When a sheet of Sb2SeTe2 (biaxial in-plane strain ε = +1.5%) is calculated with r²SCAN, the electron effective mass m* is 0.13 mₑ.

We ran PBE on Pb4AlGa3Si4H4 in P3m1 and found that its electronic density of states near the Fermi level (within about 0.4 eV) is 0.173 states/eV per atom.

When Na3BaLuSe4 in P-43m is calculated with AM05, the hole conductivity effective mass (directional harmonic mean) is 1.164 mₑ.

We ran r²SCAN on cubic ordered LiTa0.5Nb0.5O3 in Fm-3m (at p = 10 GPa) (remark: doubtful) and found that its hole conductivity effective mass (directional harmonic mean) is 1.560 mₑ.

We ran PBEsol on delta′-LiAl3 and found that its lowest optical-branch frequency at the BZ center (negative for an imaginary mode) is 214.1 cm⁻¹.

When trigonal TiWN in P3m1 is calculated with PBE, the lattice parameter a is 3.006 Å, the cell length c is 4.707 Å, the density ρ is 11.08 g/cm^3, the ⟨dNN⟩ is 2.095 Å, the minimum distance from Ti to its nearest neighbors is 2.077 Å and the maximum distance from Ti to its first-shell neighbors is 2.077 Å.

When monoclinic ordered BiSbSe0.5Te2.5 in Cm is calculated with LDA (remark: doubtful: the gap is so narrow that the bands may be crossed or inverted), the calculated Eg^dir is 0.103 eV.

When cubic MgSc2S4 in Fd-3m (I41/amd symmetry prior to optimization) is calculated with PBEsol, the lowest optical-branch frequency at the BZ center (negative for an imaginary mode) is 86.54 cm⁻¹.

When tetragonal KScF4 in I-4m2 is calculated with LDA, the V/N is 15 Å^3/atom. Measurements on KScF4 (C2/m) find a volume of 16.71 Å³/atom (293 K, diffraction).

When cubic NiSi2 in Fm-3m is calculated with MACE-MPA-0 (machine-learned potential), the E_form is -0.4 eV per atom. Measurements on it find a formation enthalpy of -85.8 kJ/mol.

When tetragonal ordered In0.2Ga0.8As in I-4m2 is calculated with SevenNet-l3i5 (machine-learned potential), the E_form is -0.3 eV per atom.

We ran PBEsol on orthorhombic ordered Hf0.5Zr0.5NbO4 in Amm2 (+1% biaxial strain parallel to (001)) and found that its V/N is 11 Å^3/atom.

When monoclinic ordered Sn0.125Si0.875 in Pm (-0.5% biaxial strain parallel to (001)) is calculated with HSE06@PBE, the calculated electronic band gap is 0.7 eV.

We ran PBEsol on rhombohedral Lu4IrCuZn2 in R-3m (remark: doubtful) and found that its electronic density of states near the Fermi level (within about 0.2 eV) is 0.425 states/eV per atom.

When orthorhombic WPtPd in Imm2 (-3.6% biaxial strain parallel to (001)) is calculated with EAM (force field), the V/N is 16 Å^3/atom.

When Zr7P4O8 in P-1 (+1% uniaxial strain along [010]) is calculated with HSE06@PBE, the calculated electronic band gap is 1.4 eV.